| Formula | Space group | System | Method | Remark | Result | experiment |
|---|---|---|---|---|---|---|
| Hf2Nb4Ag | I4/mmm | - | r2SCAN | - | density ρ 10.44 g/cc; E_hull (compound itself excluded from the hull) 38 meV/atom; E_coh per atom 5.91 eV per atom; electronic DOS g(EF) 1.12 per eV per atom | - |
| CaAuCd2 | Cmcm | - | linear response in PBEsol | - | electron-phonon coupling constant 0.31 | - |
| CsK2Cu3As2 | R-3m | - | an independent-particle absorption spectrum (r²SCAN+rVV10, shifted to HSE06's gap) | - | birefringence value (Δn) at λ = 589 nm 0.447; 589 nm refractive index 3.20; computed absorption onset offset E_onset − Eg 0.11 eV | - |
| LuAcS3 | Pnma | - | PBEsol | - | net magnetization 0.00 μ_B/atom | - |
| Th2PoTe | P4/mmm | - | r²SCAN+rVV10 | - | E_form -1.10 eV per atom | - |
| LiBe2BS4 | I-42m | - | r2SCAN | - | mean atomic volume 14.6 Å^3/atom | - |
| Li3BaCu2Si2 | R-3m | - | r²SCAN+rVV10 | - | mean atomic volume 18.7 Å^3/atom | - |
| YbCu2 | Imma | - | r2SCAN | - | E_form -0.22 eV per atom | - |
| švenekite (CaH4As2O8) | - | - | r2SCAN | - | E_form -1.56 eV per atom | - |
| Ti2Ag2Al | I4/mmm | - | PBEsol | - | net magnetization 0.00 μ_B/atom | - |
| KSiP | P63mc | - | r2SCAN | - | E_form -0.33 eV per atom | - |
| SrS2 | I4/mcm | - | r2SCAN | - | electron effective mass m* 0.59 m_0 | - |
| Li2Ge2O5 | C2/m | - | r2SCAN | - | density ρ 4.66 g/cc; E_coh per atom 4.75 eV per atom | - |
| LaNi4Ge | P-6m2 | - | r2SCAN | - | mean atomic volume 14.7 Å^3/atom | - |
| wolframite-type ScNbO4 | P2/c | - | HSE06 | - | computed minimum direct band gap 5.17 eV | band gap 4.8 eV (monoclinic wolframite-type, powder, UV-vis diffuse reflectance) |
| Au2P3 | C2/m | - | r2SCAN | - | computed band gap 0.00 eV | - |
| GeNbS4 | P-3m1 | - | r²SCAN, for the best-conducting or the mean polarisation | above a zero of ε1 at 1.00 eV that is too damped to count | lowest plasmon energy for the most conductive or the average polarisation 20.73 eV | - |
| Sc6RuSb2 | P-62m | - | PBE | - | E_form -0.68 eV per atom | - |
| LiScAs2O7 | C2 | - | r2SCAN | - | density ρ 3.80 g/cc; E_hull (compound itself excluded from the hull) 0 meV/atom; E_coh per atom 4.97 eV per atom | - |
| Li(NH3)Cl | Cmc21 | - | vdW-DF-cx | - | computed band gap 5.06 eV | - |
| NaPt2Se3 | P63mc | - | HSE06 | - | net magnetization 0.00 μ_B/atom | - |
| Cs6PtO2 | P-31m | - | r²SCAN+rVV10 | - | E_form -0.78 eV per atom | - |
| K2ZrS3 | Cmc21 | - | r²SCAN+rVV10 | - | density ρ 2.58 g/cc; E_hull (compound itself excluded from the hull) 20 meV/atom; E_coh per atom 4.56 eV per atom | - |
| Zn4Se2I3Br | C2 | - | HSE06+D3 | - | net magnetization 0.00 μ_B/atom | - |
| trigonal BaSi2 | P-3m1 | - | r2SCAN | - | density ρ 4.20 g/cc; E_hull (compound itself excluded from the hull) 31 meV/atom; E_coh per atom 4.22 eV per atom; electronic DOS g(EF) 0.28 per eV per atom | density 4.26 g/cm³ (high-pressure form, EuGe2 type) |
| CrPSe3 | C2/m | - | r²SCAN+rVV10 | - | E_form -0.40 eV per atom | - |
| UO2F2 | R-3m | - | r²SCAN+rVV10 | - | mean atomic volume 15.3 Å^3/atom | volume 16.03 Å³/atom (diffraction) |
| CsY3Zn4Te2 | R-3m | - | r²SCAN, from the Fermi surface | - | ⟨ħω_p⟩ 2.15 eV | - |
| Na2ZnH4 | I4/mmm | - | HSE06 | - | computed band gap 1.63 eV | - |
| ScNbIr2Bi2 | I-42d | - | r²SCAN+rVV10 | - | mean atomic volume 21.3 Å^3/atom | - |
| Cu3NbSe3S | R3m | - | r²SCAN+rVV10 | - | E_form -0.61 eV per atom | - |
| K2SnGeH6 | Pm | gap: G0W0, wavelength: 1550, thickness: 500 | an independent-particle absorption spectrum (r²SCAN+rVV10, shifted to G0W0's gap) | - | Abbe no. 15.4 | - |